compound & symmetry & system & theory & remark & result & lab value \\
\hline
cubic gold (Au) & Fm-3m, cubic & (111) face, 14.1 Å film & PBE+SOC & - & density of states within about 0.2 eV of the Fermi energy 0.303 states/eV per atom & - \\
WMoSe2Te2 & Pmn21 & sheet, 3 layers & DFT-PBE & - & theoretical band-gap energy 0.00 eV & - \\
PtZnSn2 & P-3m1 & - & DFT-PBEsol & - & density of states within about 0.2 eV of the Fermi energy 0.409 states/eV per atom; average band velocity magnitude at EF 8.730 10⁵ m/s & - \\
alpha-CsCl & Pm-3m & (110) surface, 11.5 Å film & HSE06@PBE & - & theoretical band-gap energy 5.64 eV & bulk CsCl (Pm-3m): band gap 8.1 eV \\
trigonal TiSnS3Se & P3m1, trigonal & neutral Se antisite on the Sn site, 24-atom cell, from the pure elements & PET-OMAD-S+D3(BJ) (machine-learned potential) & - & defect formation enthalpy ΔHf 1.86 eV & - \\
orthorhombic PdNiGe2 (010) & Pmc2_1, orthorhombic & 18.0 Å film & DFT-PBEsol & - & electron work function 4.34 eV & - \\
Pb3ZrHfSnO9 & Cm & - & DFT-PBE & - & hole effective mass (harmonic mean over directions) 1.797 m_e & - \\
Sn2CGe & P63mc & - & DFT-PBEsol & - & lowest q = 0 optical phonon frequency ν_opt (minus sign if imaginary) 35.12 cm⁻¹ & - \\
hexagonal ThCu2 (10-11) & P6/mmm, hexagonal & 10.1 Å film & optB86b-vdW & doubtful: it includes the strain energy of another functional's geometry & γ_surf 1.45 J m⁻² & - \\
orthorhombic GeSiO4 (010) & Cmmm, orthorhombic & 6.1 Å film & DFT-PBE & - & theoretical band-gap energy 2.40 eV & - \\
tetragonal rhodium dioxide (RhO2) & P4_2/mnm, tetragonal & neutral H interstitial defect, 24-atom cell, O-rich & SevenNet-l3i5 (machine-learned potential) & - & defect formation enthalpy ΔHf -0.98 eV & - \\
rhombohedral sodium indate (NaInO2) & R-3m, rhombohedral & (10-10) face, 5.7 Å film & DFT-PBE & - & theoretical band-gap energy 0.69 eV & bulk NaInO2 (R-3m): band gap 3.9 eV (powder) \\
ReSTe & I-4m2 & neutral S vacancy, 24-atom cell, from the pure elements & DFT-PBEsol & - & defect formation enthalpy ΔHf 3.85 eV & - \\
monoclinic Ti3GeO8 & Cm, monoclinic & neutral O monovacancy (site 6 of 8), 36-atom cell, from the pure elements & LAK & doubtful: it includes the strain energy of another functional's geometry & defect formation enthalpy ΔHf 5.78 eV & - \\
trigonal Sn3GeS4Se4 & P3m1, trigonal & sheet, 2 layers & PBE+D3(BJ) & doubtful & ionization energy 6.24 eV & - \\
Mo2Te3S & Cm & P substituting for Te (site 3 of 6), 16.7% P & rVV10 & - & theoretical highest occupied to lowest unoccupied eigenvalue gap 0.000 eV & - \\
zinc-blende gallium antimonide (110) & F-43m, cubic & 6.5 Å film & hybrid DFT (HSE06) & - & ionization energy 4.89 eV & ionisation energy 4.91 eV ((110) face) \\
trigonal MgZnO2 (11-20) & P3m1, trigonal & 9.8 Å film & PBEsol+D3(BJ) & - & γ_surf 1.77 J m⁻² & - \\
cubic InBTeF4 (110) & F-43m, cubic & 13.6 Å film & r²SCAN+SOC & doubtful: the cells may differ in a second way, such as a distortion that only some of them made, so their differences needn't come from the stated change & density of states within about 0.2 eV of the Fermi energy 0.120 states/eV per atom & - \\
cubic CsKMnH6 (110) & F-43m, cubic & 12.0 Å film & DFT-PBE & - & magnetization M 0.33 Bohr magnetons per atom & - \\
rhombohedral LaAlO3 & R-3c & (11-20) surface, 10.7 Å film & DFT (r2SCAN) & - & γ_surf 1.51 J m⁻² & - \\
trigonal Al2AsP & P3m1, trigonal & - & DFT-PBEsol & - & theoretical direct gap Eg,dir 1.870 eV & - \\
SiSn & R3m & - & DFT-PBE & - & density of states within about 0.4 eV of the Fermi energy 0.102 states/eV per atom & - \\
rhombohedral Zn2SSe & R3m, rhombohedral & - & DFT-PBE & - & lattice parameter a 3.953 Å; lattice parameter c 19.39 Å & - \\
In6As5Sb & Cm & - & DFT-PBEsol & doubtful & Debye temperature from elastic wave velocities 213.6 K & - \\
LiNbO3-type lithium tantalate & - & - & PW91 & - & average volume per atom 10.9 A^3/atom & volume 10.56 Å³/atom (diffraction) \\
tetragonal HfNbC2 & P4/mmm, tetragonal & neutral C monovacancy (next to 4 Hf and 2 Nb), 32-atom cell & DFT-PBEsol & - & density of states within about 0.4 eV of the Fermi energy 0.283 states/eV per atom & - \\
orthorhombic indium(I) iodide (InI) & Cmcm, orthorhombic & (100) face, 9.5 Å film & DFT (r2SCAN) & - & theoretical direct gap Eg,dir 2.039 eV & - \\
orthorhombic Zn5S2Se2Te (100) & Imm2, orthorhombic & 4.0 Å film & DFT-PBEsol & - & ionization energy 5.19 eV & - \\
MgCuAl2 & Cmcm & (001) surface, 14.2 Å film & DFT (LDA) & - & electron work function 4.21 eV & - \\
C54 titanium disilicide (001) & Fddd, orthorhombic & 6.4 Å film & DFT-PBE & - & γ_surf 1.92 J m⁻² & - \\
LiVO2 & P4/mmm & Pd substituting for Li, 1 in 8 & WC & doubtful: it includes the strain energy of another functional's geometry & energy of substitution 6.52 eV & - \\